Computed values

When unstrained Li3Bi (Fm-3m) is measured, the band gap is 0.7 eV (thermal gap). GW (G₀W₀@PBE) predicts that cubic Li3Bi (Fm-3m) (+2.4% biaxial strain in the (001) plane, other dimensions held) has a calculated electronic band gap of 0.82 eV.

Stillinger-Weber (force field) predicts that Cd4Hg3SeTe6 (R3m, rhombohedral) has an atomic volume of 32.9 Å3/atom.

LDA predicts that Cr4OS3Cl4 (Pmm2, orthorhombic) (on the lattice of Cr4OS3Br4) has a highest spin magnetic moment among all atomic sites of 3.278 Bohr magnetons.

PBEsol gives ordered Ta0.5Nb1.5Se3 (Pm, monoclinic) (+2% biaxial strain in the (001) plane, other dimensions held) a density of states within about 0.2 eV of the Fermi energy of 0.468 states/eV per atom, a strain-induced change in total energy of 8.672 meV atom⁻¹ and an average of the two in-plane principal stresses (tension taken as positive) of 3.588 GPa.

PBEsol gives Ga2NAs (Cm, monoclinic) an average distance from the As site to its 4 nearest neighbors of 2.409 angstrom.

Experiment gives unstrained InP (F-43m) a volume of 25.41 Å³/atom (diffraction). PBEsol gives InP (indium phosphide) (+2.4% uniaxial strain along [001]) an atomic volume of 25.6 Å3/atom.

PBE gives Ni2BiSb (P-6m2) a density of states within about 0.2 eV of the Fermi energy of 0.628 states/eV per atom and an average Fermi velocity of 5.840 10⁵ m/s.

PBE predicts that Al2NP (P3m1, trigonal) has an atomic volume of 15.3 Å3/atom.

PBE predicts that H2PbAlO2F3 (P-1, triclinic) has a longest O bond length in the first coordination shell of 0.984 angstrom.

PBE predicts that InBAsSb (Pmm2) has a calculated density of 5.756 g/cm³, a mean nearest-neighbour distance of 2.441 angstrom, a lattice parameter a of 3.379 angstrom, a b-axis lattice constant of 3.587 angstrom, a c lattice constant of 15.35 angstrom and an average distance from the B site to its 4 nearest neighbors of 2.139 angstrom.

Experiment gives Mg0.5Zn0.5O (alloy, P63mc) a band gap of 4.5 eV (film). HSE06@PBE gives ordered Mg0.5Zn0.5O (P3m1, trigonal) (+1.6% biaxial strain in the (0001) plane, other dimensions held) a calculated E_g^dir of 3.217 eV.

MACE-MPA-0 (machine-learned potential) predicts that Ga4HfO8 (gallium hafnium oxide) (C2/m, monoclinic) has a bulk modulus K of 140 GPa.

PBE gives hcp Sc (P63/mmc) (at 3 GPa) a (ρλ)_ab of 13.53 10⁻¹⁶ Ω m² and a ρλ figure of merit for c-axis transport of 5.016 10⁻¹⁶ Ω m².

LDA predicts that K2HfWF12 (potassium hafnium tungsten fluoride) (Cmmm, orthorhombic) has a formation enthalpy of -3.27 eV/atom.

PET-OMat-S+D3(BJ) (machine-learned potential) gives ScCuTe2 (scandium copper telluride) (P3m1, trigonal) (remark: without LO-TO splitting) a highest Γ-point phonon frequency of 236 1/cm.

PBEsol gives ordered Sn0.1Si0.4Ge0.5 (Imm2, orthorhombic) (+2% biaxial strain in the (001) plane, other dimensions held) a strain-induced change in total energy of 8.679 meV atom⁻¹ and an average of the two in-plane principal stresses (tension taken as positive) of 3.111 GPa.

PBE predicts that NaCuF2 (P4/mmm) has a formation enthalpy of -1.72 eV/atom.

r2SCAN predicts that GaAlNP (Cm, monoclinic) (+0.8% biaxial strain in the (001) plane) has a strain-induced change in total energy of 1.281 meV atom⁻¹ and an average of the two in-plane principal stresses (tension taken as positive) of 1.744 GPa.

PBE predicts that Cu3Au-type PdAu3 has a calculated density of 16.81 g/cm³, a mean nearest-neighbour distance of 2.898 angstrom, a lattice parameter a of 4.099 angstrom and an average distance from the Au site to its 12 nearest neighbors of 2.898 angstrom.

Experiment gives Fe (Im-3m) a shear modulus of 81.6 GPa (293 K, soft) and a Poisson's ratio of 0.28 (welded). Experiment gives Fe (bcc, Im-3m) a Young's modulus of 211.4 GPa. SevenNet-l3i5 (machine-learned potential) gives Fe (iron) (Fm-3m, cubic) a Hill-averaged shear modulus G_H of 68.87 GPa, a modulus of elasticity (Hill average) of 174.1 GPa, a single-crystal elastic constant C11 of 139.7 GPa, a single-crystal elastic constant C12 of 114.8 GPa, a single-crystal elastic constant C44 of 174.4 GPa and a ν (Hill average) of 0.264.

optB88-vdW predicts that Sr2RuSnO6 (strontium ruthenium tin oxide) (I4/m, tetragonal) (at 10 GPa) has a density of states within about 0.2 eV of the Fermi energy of 0.503 states/eV per atom, a spin polarization near the Fermi level of -99.53 % and a highest spin magnetic moment among all atomic sites of 1.366 Bohr magnetons.

PBE predicts that CdHgTe2 (P3m1) (at 2 GPa) (remark: without LO-TO splitting) has a highest Γ-point phonon frequency of 151 1/cm.

LDA gives Ta2SSe3 (P3m1) a density of states within about 0.2 eV of the Fermi energy of 0.780 states/eV per atom.

EAM (force field) gives intermetallic TiW (Cmmm, orthorhombic) (+3% biaxial strain in the (010) plane, other dimensions held) a strain-induced change in total energy of 39.58 meV atom⁻¹ and an average of the two in-plane principal stresses (tension taken as positive) of 11.99 GPa.

revTPSS predicts that LaYSb2 (lanthanum yttrium antimonide) (P4/mmm, tetragonal) has a density of states within about 0.2 eV of the Fermi energy of 0.132 states/eV per atom.

Experimentally, ZnSe (zinc blende, F-43m) has a highest zone-centre phonon of 205 cm⁻¹ (powder, 300 K, Raman scattering). r2SCAN gives rock-salt zinc selenide (remark: without LO-TO splitting) a highest Γ-point phonon frequency of 44 1/cm.

PET-MAD-S 1.6 (machine-learned potential) predicts that HfTiZr2S8 (C2/m) has an atomic volume of 22.7 Å3/atom.

Measurements on Ga0.75Al0.25As (alloy, F-43m) find a band gap of 1.81 eV (film, 300 K, direct, reflectivity). GW (G₀W₀@PBE) gives ordered Ga0.75Al0.25As (P3m1, trigonal) (-1.5% uniaxial strain along [0001]) a calculated electronic band gap of 1.28 eV.

r2SCAN+D3(BJ) gives ZnGa2S4 (zinc thiogallate) (P-42m, tetragonal) (remark: doubtful: it includes the strain energy of another functional's geometry) a formation enthalpy of -0.95 eV/atom.

PBEsol predicts that Pb2FeNbO6 (lead iron niobium oxide) (Amm2, orthorhombic) has a magnetization M of 0.43 Bohr magnetons per atom.

r2SCAN+rVV10 predicts that LaGaB2O6 (R3, rhombohedral) has an atomic volume of 11.4 Å3/atom.

PBE predicts that intermetallic MnFeNi2 (Pmmm, orthorhombic) has a density of states within about 0.4 eV of the Fermi energy of 0.934 states/eV per atom and a highest spin magnetic moment among all atomic sites of 2.784 Bohr magnetons.